r2SCAN meta-GGA run on Cs4Ba4Ni11Cu5SiAs15 (P1) finished: G = 24 GPa, tensile modulus = 62 GPa
r2SCAN meta-GGA run on Ba4CoTa2NbO12 (R-3m) finished: G = 76 GPa, tensile modulus = 193 GPa
r2SCAN meta-GGA run on Ni3W7O20 (C2/m) finished: G = 116 GPa, tensile modulus = 301 GPa
r2SCAN meta-GGA run on YTc3B2 (P6/mmm) finished: G = 68.9 GPa, tensile modulus = 186 GPa
r2SCAN meta-GGA run on HfTaB4 (Cmcm) finished: G = 234 GPa, tensile modulus = 552 GPa
r²SCAN+U+rVV10 run on Cu2O (C2/m) finished: G = 4 GPa, tensile modulus = 12 GPa [experimental value: Cu2O (Pn-3m): shear modulus 10.3 GPa (single crystal, ultrasonic), Young's modulus 30.12 GPa]
r²SCAN+rVV10 run on Bi2Mg15Te12 (R-3) finished: G = 12 GPa, tensile modulus = 31 GPa
r2SCAN meta-GGA run on Cs2Ba4CuZn4Si29 (I-4) finished: G = 54 GPa, tensile modulus = 129 GPa